When AlBN2 (Imm2) is calculated with PBE+D3(BJ), the average volume per atom is 9.6 Å³ per atom.

When ordered Mg0.2Hg0.2Zn0.6S (R3m) is calculated with PET-OMAD-S (machine-learned potential), the average volume per atom is 21.0 Å³ per atom.

When In5AlAs6 (Pmm2) is calculated with PET-OMat-S (machine-learned potential), the average volume per atom is 28.5 Å³ per atom.

We ran GGA-PBEsol on praseodymium oxyselenide (Pr2O2Se) (P-3m1) and found that its average volume per atom is 18.4 Å³ per atom. In experiments on it, the volume is 19.57 Å³/atom (diffraction).

When ordered AlAs0.5P0.5 (P-4m2) is calculated with PW91, the average volume per atom is 22.5 Å³ per atom.

We ran GGA-PBEsol on palladium (Pd) and found that its average volume per atom is 14.5 Å³ per atom. As measured, it has a volume of 14.75 Å³/atom (diffraction).

We ran GGA-PBE on CoAg (P-6m2) and found that its average volume per atom is 14.6 Å³ per atom.

We ran PET-OMat-S (machine-learned potential) on bcc gold and found that its average volume per atom is 18.0 Å³ per atom. Measurements on Au (Fm-3m) find a volume of 16.88 Å³/atom (293 K, diffraction).

We ran PBE+D3(BJ) on tungsten sulfoselenide (WSeS) (C2/m) and found that its average volume per atom is 18.7 Å³ per atom.

When ordered Sc0.5In0.5N (P4/mmm) is calculated with GGA-PBEsol, the average volume per atom is 11.9 Å³ per atom.

We ran EAM (force field) on h-TiAl2 and found that its average volume per atom is 16.6 Å³ per atom. Measurements on TiAl2 (Cmmm) find a volume of 16.09 Å³/atom (diffraction).

When B1 aluminum nitride is calculated with PBE+D3(BJ), the average volume per atom is 8.2 Å³ per atom. Measurements on AlN (P63mc) find a volume of 10.43 Å³/atom (diffraction).